Computed values

We ran AM05 on Co2ZrPt2 [#139] and found that its magnetization M is 0.6 μB per atom.
When ordered CdS0.75Se0.25 [#25] (ε_biax = +1.6% in the (001) plane) is calculated with PBEsol0, the theoretical smallest direct gap is 2.156 eV.
We ran DFT-LDA on MgZnO2 [P3m1] and found that its atomic volume is 11 Å3/atom.
We ran MACE-MPA-0+D3(BJ) (machine-learned potential) on SiTeO4 [#65] and found that its ΔH_f is -1.8 eV/atom.
When ordered SrZr0.5Hf0.5O3 [#25] is calculated with DFT (PBEsol), the atomic volume is 14 Å3/atom.
We ran DFT (PBE) on Sn2PbSeTe2 [#156] and found that its D_calc is 6.720 g/cm^3, its mean nearest-neighbour distance is 3.111 Å, its a is 4.486 Å, its length of lattice vector c is 11.04 Å and its average nearest-neighbor distance at the 6-coordinate Pb site is 3.202 Å.
When ordered CuIn0.5Al0.5Te2 [#82] is calculated with PBE+D3, the hole effective mass m_h* harmonically averaged over directions is 0.137 m₀, the polycrystalline shear modulus in the Voigt-Reuss-Hill approximation is 20.45 GPa, the E_Hill is 54.41 GPa, the elastic stiffness c11 is 72.53 GPa and the elastic stiffness c12 is 44.73 GPa.
We ran PBE+D3(BJ) on SrAl4 [#139] (remark: doubtful: it includes the strain energy of another functional's geometry) and found that its ΔH_f is -0.2 eV/atom.
We ran DFT (PBE) on GaAlAsBi [#160] (ε_biax = +1% in the (11-20) plane) and found that its length of lattice vector c is 21.40 Å, its D_calc is 5.479 g/cm^3, its mean nearest-neighbour distance is 2.578 Å, its smallest first-neighbour distance of aluminum is 2.497 Å, its longest center-to-vertex distance in the Al coordination polyhedron is 2.720 Å and its out-of-plane strain ε_⊥ for the (11-20) orientation is -0.681 %.
When RhPtO4 [#65] is calculated with LAK, the DOS within ~0.2 eV of E_F is 0.582 states/eV per atom.
Measurements on MgF2 (P42/mnm) find a formation enthalpy of -1124.2 kJ/mol (298 K). When MgF2 (magnesium fluoride) [#74] (Imma symmetry before relaxation) is calculated with r2SCAN meta-GGA (remark: doubtful: it includes the strain energy of another functional's geometry), the ΔH_f is -3.7 eV/atom.
When TlInAsCl [Fmmm] is calculated with DFT (PBE), the DOS within ~0.2 eV of E_F is 0.182 states/eV per atom.
As measured, unstrained Cu2O (Pn-3m) has a band gap of 2.1 eV (direct). When cuprite cuprous oxide (ε_biax = +2.4% in the (001) plane) is calculated with HSEsol, the theoretical smallest direct gap is 1.879 eV.
We ran DFT-LDA on ordered Na0.5Li0.5Ta0.5Nb0.5O3 [#146] and found that its theoretical band-gap energy is 3.2 eV.
We ran PBE+D3(BJ) on ordered Sn0.75Ge0.25Se2 [#10] and found that its ΔH_f is -0.3 eV/atom.
Measurements on unstrained Cu (Fm-3m) find a volume of 11.81 Å³/atom (diffraction). When hcp copper (ε_biax = +1.6% in the (0001) plane) is calculated with r2SCAN+rVV10, the atomic volume is 12 Å3/atom.